Computed values

Formula  Space group  System  observed  Method  Remark  Result
Ru5Pt  Pmmn  +0.75% biaxial strain in the (001) plane  -  DFT (r2SCAN)  -  cell volume per atom 14.0 A^3/atom
orthorhombic Ru3Rh2NiAl6  Immm  -  -  SevenNet-l3i5 (machine-learned potential)  -  Voigt–Reuss–Hill shear modulus 65.14 GPa; aggregate Young's modulus Y (VRH) 176.8 GPa; ν_H 0.357; longitudinal sound speed in the polycrystalline material 6.218 km/s; v_t (polycrystal) 2.933 km/s; Debye characteristic temperature from elastic data 414.4 K
c-BAs  -  -  bulk modulus = 148 GPa (zinc blende)  DFT (LDA)  -  B_0 144 GPa
monoclinic C2SiN4  Cc  under +1.5% shear between [010] and [001]  -  DFT-PBE  doubtful: the k-points may have missed a band edge, or a crossing of bands  conduction-band effective mass 1.32 m0
VSnS2Se2  -  sheet  -  DFT (LDA)  -  N(E) within ~0.2 eV of E_F 0.455 states/eV per atom; degree of spin polarisation around E_F -1.31 %
orthorhombic ZrWO5  Pmm2  -  -  DFT (LDA)  -  calculated E_g 1.16 eV
tetragonal ordered Sr0.5Ca0.5RuO3  I-42m  -  -  DFT (LDA)  -  N(E) within ~0.2 eV of E_F 0.718 states/eV per atom; degree of spin polarisation around E_F -16.01 %; maximum local spin moment 0.960 μ_B
Pd3Cu  I4/mmm  -  -  DFT-PBEsol  -  B_0 195 GPa
CdP2  I4122  +3% shear strain between [110] and [001]  -  GLLB-SC  -  harmonic average of the effective mass of holes over crystal directions 0.544 m0
orthorhombic Sr2ZrGeO6  Amm2  -  -  r2SCAN+rVV10  -  cell volume per atom 12.8 A^3/atom
trigonal In3PAs2  P3m1  -  -  DFT-PBE  without LO-TO splitting  highest optical phonon frequency at Γ 292 cm⁻¹
tetragonal Ca2HgH6  I4/mmm  -  -  HSEsol  -  calculated E_g 0.00 eV